Simulation summary

Within PBEsol, Co3Ni7 [C2/m] is found to have a lattice constant a of 12.49 Å, a lattice constant b of 3.448 Å, a lattice constant c of 4.912 Å, a density of 9.393 g/cm³, a mean distance to the nearest neighbour of 2.425 Å and a β of the conventional cell of 100.8 °. LiAgScAlSe4 [Ama2] was studied in HSE06, where its energy of formation equals -1.13 eV per atom. Within r2SCAN, B4BiAsSb2 [Amm2] is found to have a median energy of the optical transitions of 4.795 eV. Within PBEsol+DMFT, CoIn2TiO6 [R3] ((0001) biaxial strain, ε = +1.5%) is found to have a largest lasting moment of a d shell in the paramagnet of 2.854 μB and a largest instantaneous moment of a d shell of 2.881 μB. Within PBEsol, MoRuCo4 [F-43m] is found to have a spin polarisation near the Fermi level of -42.30 %. Li2MgBeN2 [R3m] was studied in PBEsol (remark: doubtful: the cell is unstable against strain in DFT), where its elastic constant C11 equals 138.3 GPa, its elastic constant C12 equals 143.8 GPa, its elastic constant C13 equals 58.99 GPa, its elastic constant C33 equals 234.5 GPa and its elastic constant C44 equals 90.51 GPa. hcp Cu was studied in MN15-L, where its density of states within about 0.2 eV of the Fermi level equals 0.302 states/eV per atom and its mean Fermi velocity equals 10.57 10⁵ m/s. Within PET-OMat-S (machine-learned potential), Cd7S5SeTe [R3m] is found to have a lowest optical phonon at the zone centre (negative if imaginary) of 18.89 cm⁻¹. Within r2SCAN+D3(BJ), CH3SiNO [Pnma] (+2% biaxial strain in the (001) plane, other dimensions held) is found to have a calculated band gap of 6.25 eV. Within HSE06, Ba3SiSe [Imma] is found to have a calculated band gap of 0.57 eV. Within rVV10, C28H22O2S4 [P21/c] (pressurized to 2 GPa) is found to have a volume of 9.5 Å³ per atom. In the lab, C28H22O2S4 (P21/c) at ambient pressure shows a volume of 10.96 Å³/atom (173 K, diffraction). C8H7Cl4N2O2 [P21/m] (pressurized to 1.5 GPa) was studied in LDA, where its density of states within about 0.4 eV of the Fermi level equals 0.039 states/eV per atom. Within rev-vdW-DF2, ZrTeS2 [Pm] (+3% biaxial strain in the (001) plane, other dimensions held) is found to have a density of states within about 0.2 eV of the Fermi level of 0.120 states/eV per atom, an energy relative to the unstrained cell of 12.93 meV/atom and a mean in-plane stress, positive in tension of 2.235 GPa. Within AM05, TiIrCu4 [F-43m] is found to have a volume of 12.2 Å³ per atom. ordered Mg0.4Hg0.4Zn0.2Te [I-4m2] was studied in vdW-DF-C09, where its hole mass (harmonic mean over directions) equals 0.199 m_e. TiAl2 [Cmcm] was studied in PET-OMat-S (machine-learned potential), where its volume equals 16.2 Å³ per atom. Experimentally, TiAl2 (Cmmm) has a volume of 16.09 Å³/atom (diffraction). BaPdCuGa [R3m] was studied in PBEsol (remark: doubtful), where its mean Fermi velocity equals 4.731 10⁵ m/s. Heusler Co2MnGa [Fm-3m] ((001) biaxial strain, ε = +3.6%) was studied in PET-OMat-S (machine-learned potential), where its energy relative to the unstrained cell equals 21.89 meV/atom and its mean in-plane stress, positive in tension equals 8.078 GPa. Within r2SCAN, 51R-SiC (uniaxial strain ε = +1.2% along [0001]) is found to have a volume of 10.4 Å³ per atom. Experiment gives unstrained SiC (51-layer polytype, R3m) a volume of 10.34 Å³/atom (diffraction). Within mBJ, SbVO4 [Cmc21] (with the lattice vectors of SbNbO4) is found to have a calculated band gap of 2.35 eV. VAu [P4/mmm] (-3% uniaxial strain along [001]) was studied in PBEsol+SOC, where its calculated band gap equals 0.00 eV. Li3SbSSe3 [R3m] was studied in r2SCAN0, where its volume equals 30.9 Å³ per atom. TaPt [Pmma] was studied in HSE06 (remark: without LO-TO splitting), where its top optical phonon equals 177 cm⁻¹. Nb2TaC2 [C2/c] was studied in r2SCAN, where its bulk modulus equals 245 GPa. Within vdW-DF-C09, ordered PbMg0.5Zn1.5S3 [Pm] is found to have a calculated smallest direct gap of 1.642 eV. Within MEAM (force field), CoNi3 [I4/mmm] (remark: without LO-TO splitting) is found to have a top optical phonon of 317 cm⁻¹. AgCoO2 [R-3m] was studied in r2SCAN (remark: without LO-TO splitting), where its top optical phonon equals 574 cm⁻¹. NiIn4 [I41/a] was studied in PBEsol, where its density of states within about 0.2 eV of the Fermi level equals 0.438 states/eV per atom. Within HSE06, NaLi2Y3S6 [C2/m] (remark: without LO-TO splitting) is found to have a top optical phonon of 296 cm⁻¹. AgCuInGaSe4 [I-4] ((100) biaxial strain, ε = +3%) was studied in HSE06, where its calculated band gap equals 0.97 eV. SrAt2 [P-3m1] was studied in mBJ+SOC, where its calculated band gap equals 3.34 eV. Na2CdGeS4 [I-42m] was studied in PET-MAD-S 1.6 (machine-learned potential), where its lowest optical phonon at the zone centre (negative if imaginary) equals 57.84 cm⁻¹.